First-principles data

With r²SCANh, we obtain for GaB$_{2}$P$_{3}$ (P3m1, trigonal) ((0001) biaxial strain, ε = +1.6%) a computed minimum direct band gap of 1.966 eV, a ΔE vs. the undeformed cell of 6.638 meV/atom and an average in-plane normal stress (+ tensile, − compressive) of 4.649 GPa.

Calculations on GePtS$_{2}$Se$_{2}$ (Imm2, orthorhombic) with DD-PBE0+SOC yield a computed minimum direct band gap of 1.023 eV.

Calculations on AlB$_{2}$PAs$_{2}$ (Imm2, orthorhombic) with DFT-HSE06 yield a computed minimum direct band gap of 2.096 eV.

With r²SCAN+D3(BJ), we obtain for indium niobate (InNbO$_{4}$) (F$\bar{4}$3m, cubic) (using the YNbO$_{4}$ cell parameters) a computed minimum direct band gap of 4.500 eV.

Calculations on CdPb$_{3}$S$_{3}$Se (R3m, rhombohedral) (using the MgPb$_{3}$S$_{3}$Se cell parameters) with sX-LDA yield a computed minimum direct band gap of 0.810 eV.

Calculations on Ca$_{2}$Ti$_{3}$O$_{8}$ (C2/m, monoclinic) (P = 15 GPa) with DFT-HSE06 yield a computed minimum direct band gap of 4.760 eV.

With DFT-HSE06, we obtain for GaAl3N3P (Amm2) a computed minimum direct band gap of 0.405 eV and a directionally averaged hole effective mass (harmonic mean) of 0.335 m0.

Calculations on Si2STe3 (Cm) with HISS yield a computed minimum direct band gap of 1.785 eV.

With DFT-HSE06, we obtain for GaAlPN (Pmm2, orthorhombic) (remark: doubtful) a computed minimum direct band gap of 0.501 eV.

As measured, unstrained SiC (cubic, F-43m) has a smallest direct gap of 6.0 eV (300 K). Calculations on 2H-SiC (P63mc) (-4.5% uniaxial strain along [0001]) with DFT-r2SCAN yield a computed minimum direct band gap of 4.130 eV.

Calculations on Ge$_{3}$Si (R3m, rhombohedral) (under biaxial strain of +2% in the (0001) plane, other dimensions fixed) with GLLB-SC yield a computed minimum direct band gap of 0.298 eV.

Calculations on CdLiVO$_{4}$ (Cmcm, orthorhombic) (P = 5 GPa) with PBE0-1/3 yield a computed minimum direct band gap of 6.106 eV.

Calculations on NaYAs$_{2}$O$_{7}$ (C2, monoclinic) with DSH yield a computed minimum direct band gap of 8.212 eV.

Calculations on Ca$_{3}$AlGa$_{2}$Si$_{2}$NbO$_{14}$ (C2, monoclinic) (under uniaxial strain of +0.5% in the [100] direction) with sX-LDA yield a computed minimum direct band gap of 5.375 eV.

Calculations on KTlI$_{2}$ (R3m, rhombohedral) (under uniaxial strain of +4.5% in the [11$\bar{2}$0] direction) with DD-RSH-CAM yield a computed minimum direct band gap of 4.510 eV.

Calculations on MgAl2O4 spinel (Fd-3m) (+2% uniaxial strain along [110], other dimensions held) with DFT (LDA) yield a computed minimum direct band gap of 5.211 eV.

Measurements on MgSe (zinc blende, F-43m) find a band gap of 4.05 eV (300 K). With HSE06+D3, we obtain for magnesium selenide (MgSe) (P4/nmm, tetragonal) a computed minimum direct band gap of 3.043 eV.

Calculations on K$_{2}$TiH$_{6}$ (P$\bar{6}$2m, hexagonal) (using the K$_{2}$HfH$_{6}$ cell parameters) with MS2 yield a computed minimum direct band gap of 3.268 eV.

Experimentally, unstrained Li3VO4 (Pmn21) has an optical gap of 3.87 eV (single crystal, UV-visible transmission edge). Calculations on lithium orthovanadate (Li$_{3}$VO$_{4}$) (C2/m, monoclinic) (using the Li$_{3}$TaO$_{4}$ cell parameters) with HISS yield a computed minimum direct band gap of 3.526 eV.

Calculations on MgSn5Te6 (C2/m) with DFT-HSE06 yield a computed minimum direct band gap of 0.540 eV and a directionally averaged hole effective mass (harmonic mean) of 0.087 m0.

Calculations on InAl$_{2}$P$_{3}$ (Imm2, orthorhombic) ((001) biaxial strain, ε = +2.4%) with DFT-HSE06 yield a computed minimum direct band gap of 2.407 eV.

Calculations on In$_{2}$Al$_{2}$P$_{3}$Sb (R3m, rhombohedral) (using the Ga$_{2}$Al$_{2}$P$_{3}$Sb cell parameters) with mBEEF yield a computed minimum direct band gap of 1.449 eV.

With LDA+U, we obtain for Cd$_{3}$SeTe$_{2}$ (P3m1, trigonal) (remark: doubtful: the gap is so narrow that the bands may be crossed or inverted) a computed minimum direct band gap of 0.036 eV.

With r²SCAN0+SOC, we obtain for HgZnO2 (I-42d) (on the lattice of CdZnO2) a computed minimum direct band gap of 1.095 eV.